titanium bismuth aluminum oxide (TiBi₂AlO₆) in R-3, #148, -1.2% equibiaxial strain in (0001) by PBEsol => cell volume per atom 11 Å^3/atom
wurtzite GaN in P63mc, +1% uniaxial strain along [1-100] by GW (G0W0 from PBE) => calculated smallest valence-to-conduction band gap at the same k-point 2.468 eV [experimental value: unstrained GaN (wurtzite, P63mc): band gap = 3.4 eV (optical)]
AgScO2 in P3m1 by PBE => electron band mass 0.47 mₑ
K2Co3Ge5O14 in P-1 by r2SCAN => calculated k-mesh bandgap (can be wider than the actual bandgap, values under 0.1 eV given as 0) 1.06 eV
TiSiO₄ in F-43m, #216, under +3.6% shear between [110] and [001] by PBE (remark: without LO-TO splitting) => highest Γ-point phonon frequency 1053 cm^-1
Mn₃NiAs₂O₉ in C2, #5 by r2SCAN => largest single-site spin moment (m_max) 4.530 μB
lithium barium phosphide (LiBaP) in P-62m, #189, +2.4% equibiaxial strain in (0001) by PBEsol => strain perpendicular to the (0001) plane -1.757 %
Hg₂SeTe in R3m, #160, 1.5 GPa by PBEsol => cell volume per atom 31 Å^3/atom
CuSn2ZnO4 in P4mm, at 0.5 GPa by r2SCAN+D3(BJ) => change in cell volume -1.232 %
CaCl2 in P42/mnm by SCAN => cell volume per atom 28 Å^3/atom [experimental value: CaCl2 (Pnnm): volume = 28.09 Å³/atom (diffraction)]
TaIrCoAl in P4mm by SevenNet-0 (machine-learned potential) => frequency of the lowest Γ-point optical mode (negative values denote imaginary frequencies) 77.10 cm^-1
hexagonal WC in P-6m2, -4.5% biaxial strain in the (0001) plane by PBE (remark: without LO-TO splitting) => highest Γ-point phonon frequency 662 cm^-1